crystal	symmetry	case	functional	remark	result	expt.
CoFe2Ni2Pt3	No. 25	+6.75% shear strain between [001] and [010]	MACE-MPA-0 (machine-learned potential)	-	strain energy 22.78 meV per atom; tangential stress 8.157 GPa	-
ScSi2Sn2Sr	No. 38	-1% biaxial strain in the (001) plane	GGA-PBEsol	-	average volume per atom 22.5 Å^3/atom	-
Ti4InAlC2	P-6m2	-1.5% biaxial strain in the (0001) plane	GGA-PBE	-	electronic density of states near the Fermi level (within about 0.2 eV) 0.333 states/eV per atom; strain energy 7.408 meV per atom; mean in-plane normal stress in the tension-positive convention -5.409 GPa	-
Mo5N8W3	No. 156	at 6 GPa	GGA-PBEsol	-	average volume per atom 9.7 Å^3/atom	-
Rh	No. 225	-	GGA-PBE	-	average volume per atom 14.1 Å^3/atom	volume = 13.75 Å³/atom (diffraction)
Al3N4Sc	No. 221	+1% uniaxial strain along [110]	GGA-PBEsol	without LO-TO splitting	highest phonon wavenumber at q = 0 (without LO–TO splitting) 711 cm^-1	-
AlNPSb	No. 160	-	GGA-PBE	without LO-TO splitting	highest phonon wavenumber at q = 0 (without LO–TO splitting) 582 cm^-1	-
C2SiTa	No. 186	-2.25% uniaxial strain along [1-100]	PET-OMAD-S (machine-learned potential)	-	average volume per atom 12.1 Å^3/atom	-
vacancy-ordered double perovskite Cl6Cs2Pt	No. 225	-1.5% biaxial strain in the (001) plane	WC	-	effective mass of electrons 0.82 m_0	-
Ga2N5Sc3	No. 12	-0.75% biaxial strain in the (001) plane	MACE-MPA-0+D3(BJ) (machine-learned potential)	-	average volume per atom 10.4 Å^3/atom	-
Sr2TiMnO6	P4/mmm	at 12 GPa	r²SCAN	not the ground state; doubtful	electronic density of states near the Fermi level (within about 0.2 eV) 0.040 states/eV per atom; electron spin polarization in an energy window around EF -23.64 %	-
GaInO2	No. 65	-	GGA-PBE	-	average volume per atom 19.2 Å^3/atom	-
NbSe3TeTi	No. 156	+1.5% biaxial strain in the (0001) plane, other dimensions held	r2SCAN+rVV10	doubtful: the average over energy may be far from the value at the Fermi level itself, and can even change the other way	electronic density of states near the Fermi level (within about 0.2 eV) 0.820 states/eV per atom	-
RuCoNi	I4mm	-	GGA-PBE	-	electronic density of states near the Fermi level (within about 0.2 eV) 1.410 states/eV per atom; average Fermi velocity 3.017 10⁵ m/s; electron spin polarization in an energy window around EF -3.84 %; largest local magnetic moment (spin contribution) 0.928 Bohr magnetons	-
rhombohedral perovskite Br3CsGe	-	+1% biaxial strain in the (0001) plane	GW (G0W0@PBE)	-	calculated direct gap Eg,dir 2.740 eV	-
InGaPAs	Pmm2	+2.4% uniaxial strain along [010], other dimensions held	GGA-PBE	-	average nearest-neighbor distance 2.505 angstrom; smallest first-neighbour distance of arsenic 2.529 angstrom; d_max from As to its first coordination shell 2.647 angstrom	-